{"formula": "Hf1 N2 Nb1", "sg": "P-3m1, #164", "case": "Bi_Nb, substitution level 1/8", "xc": "LDA", "substitutional energy [eV]": 6.5}
{"formula": "ordered Sn0.75Ge0.25O", "sg": "P2_1, #4", "case": "two-dimensional crystal, layer count 2", "xc": "LDA", "remark": "doubtful", "conduction band minimum below the vacuum level [eV]": 3.2}
{"formula": "As1 In3 P1 Sb1", "sg": "Cm, #8", "xc": "PBEsol", "remark": "without LO-TO splitting", "ω_max(Γ) [cm-1]": 303}
{"formula": "TiMg", "sg": "Pm-3m", "case": "(110) surface, 14.1 Å film", "xc": "PBEsol", "surface energy per unit area [J/m2]": 1.2}
{"formula": "B20 CoGe", "sg": "P213", "case": "Pd substituting for Co, 1 in 16", "xc": "SevenNet-0 (machine-learned potential)", "substitutional energy [eV]": 0.0}
{"formula": "In1 Sb1(100) slab", "sg": "Imm2, #44", "case": "11.2 Å thick film", "xc": "PBEsol", "surface energy per unit area [J/m2]": 0.4}
{"formula": "As2 La1 Pd2(100) slab", "sg": "I4/mmm, #139", "case": "8.5 Å thick film", "xc": "RPBE", "remark": "doubtful: it includes the strain energy of another functional's geometry", "surface energy per unit area [J/m2]": 0.8}
{"formula": "fcc Pd(001) slab", "case": "13.7 Å thick film", "experiment": "bulk Pd (Fm-3m): band gap = 0 eV (a metal, no gap)", "xc": "PBE", "theoretical band gap E_g [eV]": 0.0}
{"formula": "LuScTa2O8", "sg": "C2", "case": "neutral Ta vacancy (site 2 of 2), 24-atom cell, from the pure elements", "xc": "PBE", "E_f [eV]": 16.6}
{"formula": "ordered In0.5Ga0.5As0.25Sb0.75", "sg": "P1, #1", "case": "Cd_Ga (next to 4 Sb), substitution level 1/8", "xc": "WC", "remark": "doubtful: it includes the strain energy of another functional's geometry", "substitutional energy [eV]": 0.8}
{"formula": "Ir1 Ru1(11-20) slab", "sg": "P-6m2, #187", "case": "5.5 Å thick film", "xc": "PET-OMAD-S (machine-learned potential)", "surface energy per unit area [J/m2]": 3.6}
{"formula": "α-Cr", "experiment": "volume = 11.99 Å³/atom (diffraction)", "xc": "PBE", "remark": "doubtful", "atomic volume [Å^3/atom]": 12}
{"formula": "zinc-blende SiGe", "sg": "F-43m", "case": "(110) surface, 9.9 Å film, hydrogen-capped", "xc": "optB88-vdW", "theoretical minimum direct band gap [eV]": 1.190}
{"formula": "zinc-blende GaP", "sg": "F-43m", "case": "(110) surface, 5.8 Å film", "experiment": "bulk GaP (cubic, F-43m): band gap = 2.26 eV (300 K)", "xc": "HSE06@PBE", "theoretical band gap E_g [eV]": 1.1}
{"formula": "As4 Ru1(010) slab", "sg": "P2_1/c, #14", "case": "7.6 Å thick film", "xc": "r2SCAN", "avg. NN distance r_NN [angstrom]": 2.424, "separation of the film's two opposite outermost atomic planes [angstrom]": 7.052, "closest atom–atom distance [angstrom]": 2.349}
{"formula": "Ni6GaSi", "sg": "P4/mmm", "case": "Cu substituting for Ni (next to 4 Ga and 8 Ni), 1 in 24", "xc": "PBEsol", "substitutional energy [eV]": 0.1}